DFT results

formula & symmetry & method & atomic volume [A^3/atom] & expt. \\
\hline
MgB2S4 & #82 & r2SCAN meta-GGA & 16.5 & - \\
SrPoO3 & #62 & r2SCAN+rVV10 & 15.6 & - \\
lithium vanadium nitride (LiVN2) & #122 & r2SCAN meta-GGA & 11.2 & - \\
alpha-molybdenum digermanide & - & r2SCAN meta-GGA & 15.7 & volume = 15.65 Å³/atom (diffraction) \\
strontium indium gallium telluride (SrInGaTe4) & #23 & HSE06 hybrid DFT & 34.7 & - \\
selenium(I) chloride & #54 & r2SCAN+D4 & 29.1 & Se2Cl2 (P21/c): volume = 29.72 Å³/atom (diffraction) \\
NiAs-type ScTe & P63/mmc & r2SCAN meta-GGA & 25.7 & - \\
intermetallic Y3Ni2Ru4Sn5 & #71 & r2SCAN meta-GGA & 19.5 & - \\
α-SnO & P4/nmm & optB86b-vdW & 17.7 & volume = 17.48 Å³/atom (diffraction) \\
La3Te4Br & Pnma & r2SCAN meta-GGA & 34.8 & - \\
RbTlO2 & R-3m & r2SCAN meta-GGA & 16.9 & - \\
potassium thorium selenide (KThSe4) & #65 & r2SCAN+rVV10 & 29.9 & - \\
intermetallic Pd2Hg & #139 & r2SCAN+rVV10 & 16.4 & - \\
calcium scandium cobalt silicide (CaScCo4Si4) & #123 & r2SCAN meta-GGA & 14.1 & - \\
chalcopyrite copper indium ditelluride & - & r2SCAN+rVV10 & 29.8 & volume = 29.33 Å³/atom (diffraction) \\
LiCaScN2 & P3m1 & r2SCAN+rVV10 & 12.8 & - \\
intermetallic YPtZn & #62 & r2SCAN+rVV10 & 19.1 & - \\
rubidium vanadium molybdenum oxide (RbVMoO6) & #62 & r2SCAN meta-GGA & 15.2 & - \\
barium cadmium telluride (BaCdTe2) & #62 & r2SCAN+rVV10 & 36.1 & - \\
intermetallic SrInGa & #62 & r2SCAN meta-GGA & 26.7 & - \\
lead metatantalate & #83 & HSE06 hybrid DFT & 14.0 & - \\
molybdenum dihydride & #225 & r2SCAN meta-GGA & 7.1 & - \\
Nb2MoPd2 & I4/mmm & r2SCAN meta-GGA & 16.2 & - \\
CdBrF & #166 & r2SCAN+D4 & 21.0 & - \\